DFT results

| crystal | space group | system | measured | functional | remark | result |
|---|---|---|---|---|---|---|
| CsAgMgTe2 | I-4m2 | lattice parameters set to CsAgCdTe2 values | - | DFT-r2SCAN | - | softest optical mode frequency at q = 0 (negative if unstable) 41.43 1/cm; average high-frequency dielectric constant 5.346; static refractive index n(0) averaged over directions 2.312; birefringence (ne − no) -0.172 |
| Pt2Si2S3O3 | Cm | - | - | DFT-PBEsol | doubtful: it includes the strain energy of another functional's geometry | ΔE_mix vs. C2/m PtSiS3 and C2/m PtSiO3 0.382 meV per atom |
| La2ScInN | P4/mmm | - | - | TM | - | theoretical Eg 0.00 eV |
| Hf4ZnAlN2 | P-6m2 | - | - | DFT-r2SCAN | - | ΔEf -1.11 eV atom⁻¹ |
| IGZO | R3m | -3% (11-20) biaxial strain | unstrained InGaZnO4 (R-3m): band gap 3.27 eV (powder, optical gap) | optB88-vdW | - | theoretical Eg (direct) 1.346 eV |
| SiSn | P63mc | -0.5% biaxial strain in the (0001) plane | - | GFN1-xTB (tight binding) | - | softest optical mode frequency at q = 0 (negative if unstable) 26.13 1/cm |
| CaAl2La | Fm-3m | - | - | OFR2 | - | atomic volume 25.9 Å³ per atom |
| TiMo2AlN4 | P3m1 | - | - | DFT-HSE06 | doubtful: it includes the strain energy of another functional's geometry | ΔEf -0.74 eV atom⁻¹ |
| Ba2ZnCu | P4/mmm | on the lattice of Ba2AuCu | - | DFT-PBEsol | - | D(E) averaged from about 0.2 eV below to about 0.2 eV above EF 1.078 states/eV per atom; ħω_p (directional average) 4.872 eV; ħω_p,ab 4.842 eV; c-axis unscreened plasma energy 4.930 eV; directionally averaged resistivity–mean free path product 10.36 10⁻¹⁶ Ω m²; (ρλ)_ab 10.20 10⁻¹⁶ Ω m² |
| MgPb2S2Se | Immm | - | - | r²SCAN+rVV10 | - | hole effective mass (harmonic mean over directions) 0.247 mₑ |
| Ti2PdPtZn2In2 | P-4m2 | - | - | DFT-r2SCAN | - | softest optical mode frequency at q = 0 (negative if unstable) -36.31 1/cm |
| Zr2AuCu | Pmm2 | - | - | DFT-PBEsol | - | ΔEf -0.32 eV atom⁻¹ |